Crystal; Space group; measured; Functional; Average volume per atom [Å^3/atom]
bcc Cs; -; volume 111.66 Å³/atom (78 K, diffraction); vdW-DF-cx; 109.8
LuNi; Pnma; -; OFR2; 18.1